Nb$_3$Ag in Cmmm, in the Mo$_3$Ag lattice by PBEsol => electrical resistivity at 300 K 15 μΩ cm
3C-Ag, +1.5% biaxial strain parallel to (001) by r2SCAN => electrical resistivity at 300 K 2 μΩ cm; vs experimental value: unstrained Ag (cubic, Fm-3m): resistivity 1.59 μΩ cm (293 K)
β1-Ni$_3$Si, -2.4% uniaxial strain parallel to [110] by PBEsol (remark: doubtful) => electrical resistivity at 300 K 33 μΩ cm; vs experimental value: unstrained Ni3Si (Pm-3m): resistivity 93 μΩ cm (293 K)
NiAs-type NiSb by PBEsol => electrical resistivity at 300 K 9 μΩ cm
AlB2-type VB2 in P6/mmm, +4.5% shear strain between [0001] and [11-20] by PBEsol => electrical resistivity at 300 K 8 μΩ cm; vs experimental value: unstrained VB2 (P6/mmm): resistivity 13 μΩ cm
rock-salt TaC in Fm$\bar{3}$m, pressurized to 8 GPa by r2SCAN => electrical resistivity at 300 K 17 μΩ cm; vs experimental value: TaC (Fm-3m) at ambient pressure: resistivity 25 μΩ cm (295 K, handbook value)
MoCu in P4/mmm by PBEsol => electrical resistivity at 300 K 10 μΩ cm
hcp Mg in P63/mmc, +3% biaxial strain in the (0001) plane, other dimensions held by PBEsol => electrical resistivity at 300 K 5 μΩ cm; vs experimental value: unstrained Mg (HCP, P63/mmc): resistivity 4.5 μΩ cm (298 K)
rock-salt ScAs in Fm-3m by r2SCAN => electrical resistivity at 300 K 17 μΩ cm; vs experimental value: resistivity 219 μΩ cm (powder, 300 K, four-lead)
OsO$_2$ in P4$_2$/mnm, +3% (001) biaxial strain, out-of-plane dimension fixed by PBEsol (remark: doubtful) => electrical resistivity at 300 K 59 μΩ cm; vs experimental value: unstrained OsO2 (P42/mnm): resistivity 60 μΩ cm (single crystal, 300 K, approximate value)
V in Im$\bar{3}$m, +1% uniaxial strain parallel to [001] by PBEsol => electrical resistivity at 300 K 24 μΩ cm; vs experimental value: unstrained V (Im-3m): resistivity 19.6 μΩ cm (electrical conductivity)
Ti in P6/mmm by PBEsol => electrical resistivity at 300 K 51 μΩ cm; vs experimental value: Ti (P63/mmc): resistivity 42 μΩ cm (293 K, handbook value)
fluorite-type AuGa$_2$, -1.5% biaxial strain parallel to (001) by PBEsol => electrical resistivity at 300 K 9 μΩ cm; vs experimental value: unstrained AuGa2 (Fm-3m): resistivity 13 μΩ cm (295 K, quoted from Jan et al.)
Ru3Mo in Pm-3m by PBEsol => electrical resistivity at 300 K 11 μΩ cm
AuIn$_2$ in Fm$\bar{3}$m, -1% uniaxial strain parallel to [001] by PBEsol => electrical resistivity at 300 K 8 μΩ cm; vs experimental value: unstrained AuIn2 (Fm-3m): resistivity 8 μΩ cm (295 K, quoted from Jan et al.)
face-centered cubic Au, +2% biaxial strain parallel to (001) by PBEsol => electrical resistivity at 300 K 2 μΩ cm; vs experimental value: unstrained Au (Fm-3m): resistivity 2.21 μΩ cm (at 293 K)
AlB2-type YB$_2$ in P6/mmm by PBEsol => electrical resistivity at 300 K 13 μΩ cm; vs experimental value: resistivity 39 μΩ cm (300 K)
AlB2-type TiB$_2$ in P6/mmm by PBEsol (remark: doubtful) => electrical resistivity at 300 K 6 μΩ cm; vs experimental value: resistivity 9 μΩ cm (298 K)
rock-salt LaTe in Fm-3m, -4.5% biaxial strain in the (111) plane by r2SCAN (remark: doubtful) => electrical resistivity at 300 K 23 μΩ cm; vs experimental value: unstrained LaTe (NaCl type, Fm-3m): resistivity 50 μΩ cm
δ′-NbN in P6$_3$/mmc, -2.4% biaxial strain parallel to (0001) by r2SCAN => electrical resistivity at 300 K 18 μΩ cm; vs experimental value: unstrained NbN (δ, cubic, B1 (rock-salt), Fm-3m): resistivity 60 μΩ cm
NbTiCN in P3m1, in the NbWCN lattice by PBEsol (remark: doubtful) => electrical resistivity at 300 K 87 μΩ cm
fcc Al, -1% uniaxial strain parallel to [110] by r2SCAN => electrical resistivity at 300 K 2 μΩ cm; vs experimental value: unstrained Al (Fm-3m): resistivity 2.8 μΩ cm (bulk value)
VNbCN in P3m1 by r2SCAN => electrical resistivity at 300 K 29 μΩ cm
rock-salt HfC in Fm$\bar{3}$m by r2SCAN => electrical resistivity at 300 K 13 μΩ cm; vs experimental value: resistivity 45 μΩ cm (rock salt)
PtCuAl in P3m1 by PBEsol => electrical resistivity at 300 K 9 μΩ cm
B20 PtAl in P2$_1$3 by PBEsol => electrical resistivity at 300 K 25 μΩ cm; vs experimental value: resistivity 51 μΩ cm (cubic chiral B20 (FeSi type), single crystal, 300 K, electrical transport)
SrGa$_2$ in P6/mmm by PBEsol => electrical resistivity at 300 K 31 μΩ cm
1T-PdTe$_2$, -4.5% uniaxial strain parallel to [11$\bar{2}$0] by PBEsol => electrical resistivity at 300 K 17 μΩ cm; vs experimental value: unstrained PdTe2 (CdI2 type, P-3m1): resistivity 60 μΩ cm (ceramic, 300 K, electrical resistivity)
rhombohedral Sb in R-3m, -2.25% biaxial strain in the (10-10) plane, other dimensions held by PBEsol (remark: doubtful) => electrical resistivity at 300 K 25 μΩ cm; vs experimental value: unstrained Sb (rhombohedral, R-3m): resistivity 39.1 μΩ cm (273 K)
Pd in Fm-3m, at 4 GPa by PBEsol => electrical resistivity at 300 K 8 μΩ cm; vs experimental value: Pd (Fm-3m) at ambient pressure: resistivity 10.8 μΩ cm (293 K)
trigonal V₂WCN₂ in P3m1 by PBEsol (remark: doubtful) => electrical resistivity at 300 K 31 μΩ cm
YSn3 in Pm-3m, on the lattice of YIn3 by r2SCAN => electrical resistivity at 300 K 21 μΩ cm